{"compound": "chromium metal", "space_group": "Im-3m, cubic", "method": "DFT (LDA)", "cell volume per atom [Å3/atom]": 11, "experimental value": "volume 11.99 Å³/atom (diffraction)"}
{"compound": "CuInSi2O6", "space_group": "R3, rhombohedral", "method": "MACE-MPA-0 (machine-learned potential)", "cell volume per atom [Å3/atom]": 10}